- Mg2SrN2 (space group P-3m1, trigonal), +1% biaxial strain parallel to (0001): r²SCAN calculated direct band gap 2.348 eV
- ordered GaP0.8As0.2 (space group R3m, rhombohedral): HSE calculated direct band gap 2.206 eV [experimental value: GaP0.8As0.2 (alloy, F-43m): smallest direct gap = 2.44 eV (polycrystal, 1e+17 carriers per cm³, 300 K, electroreflectance)]
- MoCl6 (space group P-31m): PBE0 calculated direct band gap 2.797 eV
- AlBN2 (space group P3m1, trigonal), under an applied pressure of 2.5 GPa: HSE calculated direct band gap 6.676 eV
- CuAu-ordered AlCuSe2: ωB97X calculated direct band gap 6.503 eV [experimental value: AlCuSe2 (chalcopyrite, I-42d): band gap = 2.67 eV (298 K)]
- Rb2Ag2TiSe4 (space group C222): DD-r²SCANH+SOC calculated direct band gap 3.096 eV
- ZnBeSe2 (space group Pmn2_1, orthorhombic): GW (G0W0 from r²SCAN) calculated direct band gap 3.573 eV
- AlKSiO4 (space group I-4, tetragonal), +2.4% biaxial strain parallel to (110): r²SCAN calculated direct band gap 5.130 eV
- ScAlSi2O7 (space group C2): GGA-PBEsol calculated direct band gap 4.732 eV
- V2TiSrO8 (space group P-3m1, trigonal): r²SCAN+D3(BJ) calculated direct band gap 2.680 eV
- 1T-HfSe2 (space group P-3m1), -1% uniaxial strain along [0001]: TPSSh calculated direct band gap 2.038 eV [experimental value: unstrained HfSe2 (1T, P-3m1): smallest direct gap = 2.02 eV (reflectivity)]
- PtTiBa2O6 (space group Fm-3m, cubic), in the unit cell of Ba2ZrPtO6: HSE calculated direct band gap 2.189 eV
- ZrHfS2Se2 (space group C2/m, monoclinic): GGA-PBEsol calculated direct band gap 0.424 eV
- Zn6CdS7 (space group R3m, rhombohedral), [11-20], [0001] shear strain component = +5.4%: HSE calculated direct band gap 2.723 eV, strain energy 5.024 meV per atom, shear stress τ 1.439 GPa
- ScAlO3 (space group P21/m), +1.5% biaxial strain in the (100) plane: AM05 calculated direct band gap 4.971 eV
- SrNa2GeCl6 (space group R3, rhombohedral), in the unit cell of Ag2SrGeCl6: BLYP calculated direct band gap 4.195 eV
- GeO2 (space group I4/m, tetragonal): DD-r²SCANH calculated direct band gap 6.675 eV [experimental value: GeO2 (rutile, P42/mnm): band gap = 4.68 eV]
- CaTiF6 (space group Fm-3m): DFT-LDA calculated direct band gap 4.741 eV
- Cd4SSe2Te (space group Amm2, orthorhombic): GLLB-SC calculated direct band gap 0.825 eV
- Cd3Mg2S3Te2 (space group R3m, rhombohedral), -1.6% axial strain in the [11-20] direction: HSE calculated direct band gap 0.943 eV, strain energy 1.130 meV per atom, axial stress under uniaxial loading (tensile positive) -0.803 GPa
- Pt3Zr3Ge2C (space group I-4m2, tetragonal): GGA-PBEsol calculated direct band gap 0.443 eV
- InNaGeF6 (space group P312, trigonal), in the unit cell of NaInSnF6: r²SCAN0+SOC calculated direct band gap 6.152 eV
- ordered Si0.5Ge0.25Sn0.25 (space group Fmm2, orthorhombic), under an applied pressure of 1 GPa: HSE calculated direct band gap 0.737 eV
- Ti2HfSiC4 (space group P3m1, trigonal): r²SCAN50 calculated direct band gap 3.782 eV
- Ga2AgLiS4 (space group I-4, tetragonal): PBEsol+D3(BJ) calculated direct band gap 1.967 eV
- Ag4NaBr5 (space group I4/mmm, tetragonal), (001) plane strained biaxially by +1.6%, remaining dimensions unchanged: HSE calculated direct band gap 3.473 eV, strain energy 2.762 meV per atom, average in-plane normal stress (+ tensile, − compressive) 1.044 GPa
- 2H-WSe2 (space group P6_3/mmc, hexagonal), [1-100], [11-20] shear strain component = +6.75%: DD-RSH-CAM+SOC calculated direct band gap 1.759 eV [experimental value: unstrained WSe2 (2H, P63/mmc): smallest direct gap = 1.73 eV]
- Cu2SiS2Se (space group Imm2, orthorhombic): HSE calculated direct band gap 1.364 eV
- CdNaPO4 (space group I-4, tetragonal), (100) plane strained biaxially by +3%, remaining dimensions unchanged: GGA-PBEsol calculated direct band gap 3.441 eV
- AlBP2 (space group R3m, rhombohedral), -1% axial strain in the [0001] direction: r²SCANh calculated direct band gap 2.426 eV, strain energy 1.402 meV per atom, axial stress under uniaxial loading (tensile positive) -2.834 GPa
- ZnBaBO3F (space group P-6, hexagonal), +3% biaxial strain parallel to (11-20): HSE calculated direct band gap 5.799 eV
- ordered In0.375Ga0.625Sb (space group R3m, rhombohedral): HSE calculated direct band gap 0.211 eV